compound, space group, system, functional, result, expt.
Lu6ZnInC2, No. 123, -, PBEsol, calculated density 10.01 g cm⁻³; mean nearest-neighbor separation 2.545 angstrom; lattice parameter along the a axis 4.699 angstrom; c 9.424 angstrom; average nearest-neighbor distance at the 12-coordinate In site 3.336 angstrom, -
Zr4O7Se, Pmm2, -, PBEsol, calculated density 5.710 g cm⁻³; mean nearest-neighbor separation 2.086 angstrom; lattice parameter along the a axis 3.490 angstrom; unit-cell parameter b 3.753 angstrom; c 12.34 angstrom; average nearest-neighbor distance at the 2-coordinate Se site 2.562 angstrom, -
CsCl-type RuTa, -, -, PBE, calculated density 14.64 g cm⁻³; mean nearest-neighbor separation 2.749 angstrom; lattice parameter along the a axis 3.174 angstrom; average nearest-neighbor distance at the 8-coordinate Ta site 2.749 angstrom, "a = 3.187 Å (diffraction); RuTa (L1_0, P4/mmm): density = 14.83 g/cm³"
V6GeSi, Pm-3, +2.4% uniaxial strain along [001], PBE, calculated density 6.322 g cm⁻³; mean nearest-neighbor separation 2.395 angstrom; min. Si–1NN distance 2.623 angstrom; distance from silicon to the furthest atom in its first coordination sphere 2.668 angstrom; strain averaged over the two transverse directions -0.758 %, -